Simulation summary

1. Pt4In [Imma, no. 74]: HSE06 hybrid DFT volume 16.2 Å³/atom
2. SrCaTe4 [P4/nbm, no. 125]: HSE06 hybrid DFT computed band gap 0.80 eV
3. NaTlBr2Cl2 [Cm]: HSE06+D3 electron effective mass 0.50 m_e
4. EuPt4Ag [F-43m, no. 216]: DFT (PBEsol) (remark: not the ground state) bulk modulus 176 GPa
5. Pd9NiSb2 [P4/mmm]: PET-OMat-S (machine-learned potential) shear modulus (Hill average) 44.45 GPa, Young's modulus (Hill average) 121.3 GPa, elastic constant C11 189.7 GPa, elastic constant C12 129.9 GPa, elastic constant C13 128.9 GPa, elastic constant C33 183.8 GPa
6. ScTaZn4 [P6_3mc, no. 186]: PET-OMAD-S (machine-learned potential) (remark: without LO-TO splitting) highest zone-center phonon 295 cm-1
7. rocksaline MgMoN2, +1% strain along the [11-20] axis, no transverse cell relaxation: HSE06 hybrid DFT computed band gap 1.14 eV
8. AuNiO2 [C2/c, no. 15]: CHGNet 0.3.0 (machine-learned potential) (remark: without LO-TO splitting) highest zone-center phonon 437 cm-1
9. BaRuPtO6 [P-31m, no. 162]: r2SCAN meta-GGA volume 15.1 Å³/atom
10. L12 Pd3Sn: TM volume 15.8 Å³/atom [experiment: volume = 15.61 Å³/atom (diffraction)]
11. Au2Cu7Sn3 [P3m1, no. 156]: TM (remark: doubtful: it includes the strain energy of another functional's geometry) formation energy 0.03 eV/atom
12. Y6CAs2S3 [C2/m, no. 12], using the Y6CP2S3 cell parameters: r2SCAN meta-GGA density of states within about 0.4 eV of the Fermi level 0.246 states/eV per atom
13. TiPtSi [P63mc]: r2SCAN meta-GGA formation energy -1.00 eV/atom
14. HfZrB4 [P6/mmm, no. 191], biaxially strained by -2% in the (10-10) plane: r²SCAN+D3(BJ)-ATM volume 9.7 Å³/atom
15. Cu2MnGa [Fm-3m, no. 225]: r2SCAN meta-GGA bulk modulus 127 GPa
16. LaLi5 [F-43m, no. 216]: PET-OMAD-S (machine-learned potential) bulk modulus 15 GPa
17. Sr2NiO2Cl2 [I4/mmm], spins ferromagnetic: r2SCAN meta-GGA magnetic moment 0.16 μB/atom
18. InCrO2 [C2/m]: SCAN+rVV10 density of states within about 0.4 eV of the Fermi level 0.051 states/eV per atom, largest spin moment on one atom 2.781 μB
19. VCu8 [I4/mmm, no. 139], under uniaxial strain of +3% in the [001] direction: DFT (PBEsol) (remark: not the ground state) mean transverse strain -1.206 %
20. ScRh2NiB [P4/mmm, no. 123]: PET-OMat-S (machine-learned potential) (remark: without LO-TO splitting) highest zone-center phonon 606 cm-1
21. NiVO4 [P2/c], -1.5% uniaxial strain along [010]: DFT (PBEsol) magnetic moment 0.15 μB/atom
22. Ge2Al2S5 [P-3m1, no. 164]: HSE06 hybrid DFT density of states within about 0.2 eV of the Fermi level 0.022 states/eV per atom
23. Mo5Ru3Ni2 [Cm, no. 8], under 2.5 GPa: PET-OMat-S (machine-learned potential) volume 14.1 Å³/atom
24. Hg5Se3Te2 [Imm2]: SevenNet-l3i5 (machine-learned potential) lowest optical phonon at the zone centre (negative if imaginary) 17.69 cm⁻¹
25. chrysene (C18H12), under 1 GPa: HSE06+D3 lattice constant a 22.22 Å, lattice constant b 5.900 Å, lattice constant c 8.166 Å, density 1.426 g/cm³, mean distance to the nearest neighbour 1.146 Å, shortest distance from C to its first shell of neighbours 1.078 Å [experiment: C18H12 (C2/c): b = 6.196 Å (X-ray diffraction, on the paper's own axes)]
26. Sr3NiO [Pm-3m, no. 221]: vdW-DF2 density of states within about 0.2 eV of the Fermi level 0.562 states/eV per atom, shear modulus (Hill average) 20.97 GPa, Young's modulus (Hill average) 53.55 GPa, elastic constant C11 69.27 GPa, elastic constant C12 25.28 GPa, elastic constant C44 20.32 GPa
27. CrB [P6_3/mmc, no. 194]: RPA@PBEsol (remark: doubtful: it includes the strain energy of another functional's geometry) formation energy 0.09 eV/atom [experiment: CrB (orthorhombic, Cmcm): formation enthalpy = -75.4 kJ/mol]
28. PbCdS2 [P3m1, no. 156], under 0.5 GPa: WC computed band gap 1.00 eV
29. Na2AgBiS4 [P2, no. 3]: DFT (PBEsol) volume 21.4 Å³/atom
30. NbWCN [P3m1, no. 156], under 3 GPa: DFT-LDA density of states within about 0.2 eV of the Fermi level 0.452 states/eV per atom
31. TlGeP [P3m1]: DFT-LDA formation energy 0.13 eV/atom
32. Cs3RbOCl2 [Immm, no. 71]: AM05 (remark: doubtful) hole mass (harmonic mean over directions) 0.887 m_e